With DFT-HSE06, we obtain for pyrite-type GeN2 (Pa-3) a calculated band gap of 3.9 eV.
With r2SCAN+rVV10, we obtain for V3Sb4 (C2/m) a shear modulus of 57 GPa and a Young's modulus of 140 GPa.
Calculations on Ca3As2 (R-3c) with DFT-r2SCAN yield an energy of formation of -1.3 eV per atom.
With r2SCAN+rVV10, we obtain for LaBO3 (Pnma) an energy of formation of -3.4 eV per atom.
Experimentally, SrY2O4 (Pnma) has a band gap of 6.1 eV (vacuum-ultraviolet reflectance). With DFT-HSE06, we obtain for SrY2O4 (Pnma) a calculated least direct gap of 5.30 eV.
Calculations on Ca2NiTeO6 (P21/c) with DFT-r2SCAN yield a bulk modulus of 151 GPa.
With DFT-r2SCAN, we obtain for Cu2Al2TeSe3 (C2) an electronic permittivity by r2SCAN of 7.43.
With r2SCAN+rVV10, we obtain for AgCuZrTe3 (C2/m) (temperature: 300) a lattice thermal conductivity along c at 300 K by the Boltzmann equation in r2SCAN of 0.85 W/(m K).
With DFT-HSE06, we obtain for CaLu2O4 (Pnma) a calculated band gap of 5.3 eV.
Calculations on the point defect Fe_{i} in stannite-type Cu2HgSnS4 with the study of a defect (r2SCAN, against HSE06's band edges) yield a defect's formation energy in mid-gap, under the growth that favours it of 1.82 eV and an interstitial's formation energy in mid-gap, from its element of 0.97 eV.
Calculations on Cu2InGaSeS3 (P1) with HSE06 with spin-orbit coupling where it matters, at 300 K yield a density-of-states mass of the holes in HSE06 of 1.16 mₑ.
Calculations on the point defect B_{i} in Cu7Ag (Pmmm) with DFT-r2SCAN yield a binding energy of one added B atom of -1.48 eV, a volume that one added B atom takes up of 9.7 Å³ and a change of the cell's net moment with one B atom added of 0.00 μB.
As measured, MgCuAl2 (Cmcm) has a volume of 16.55 Å³/atom (diffraction). With DFT-r2SCAN, we obtain for S-phase MgCuAl2 a volume of 16 Å³ per atom.
Calculations on HgTeI (C2/m) with r2SCAN+rVV10 yield a density of 6.85 g/cm³, an energy above competing phases of 21 meV/atom and a cohesive energy of 1.80 eV/atom.
Calculations on Ba8Sr8Ca7MgMo8O48 (F-43m) with DFT-HSE06 yield a calculated band gap with spin-orbit coupling of 3.40 eV.
Calculations on Ta4MoFe (Cmmm) with DFT-r2SCAN yield a volume of 16 Å³ per atom.
Calculations on the (10-11) surface of Sc2MnFe3 (R-3m) with DFT-r2SCAN yield a surface energy of 2.0 J/m².
In experiments on Ba3(BO3)P (P63/mmc), the volume is 22.13 Å³/atom (diffraction). Calculations on Ba3(BO3)P (P63/mmc) with DFT-r2SCAN yield a volume of 22 Å³ per atom.
Calculations on L10 MnAl with DFT-r2SCAN yield an energy of the cheapest swap of two unlike atoms of 1.11 eV.
With r2SCAN+rVV10, we obtain for Li13Sn5 (P-3m1) an elongation of the equilibrium shape of 1, a flatness of the equilibrium shape of 1.075, a share of the equilibrium shape on its main form of face of 39 %, a mean surface energy of the equilibrium shape of 0.70 J/m², a formation energy of a 5 nm particle of -0.342 eV per atom and a sphericity of the equilibrium shape of 0.92.
Calculations on a (11-22)-oriented surface of SrGa2 (P6/mmm) with DFT-r2SCAN yield a work function of 3.4 eV.
With DFT-r2SCAN, we obtain for Na5GeAs3 (P21/c) a net moment of 0.0 μB per atom.
With DFT-HSE06, we obtain for Bi7MoSi8O28 (P1) a calculated band gap of 3.1 eV.
Calculations on Th(SeO3)2 (P21/c) with DFT-r2SCAN yield a density of 5.77 g/cm³, an energy above competing phases of -81 meV/atom and a cohesive energy of 5.09 eV/atom.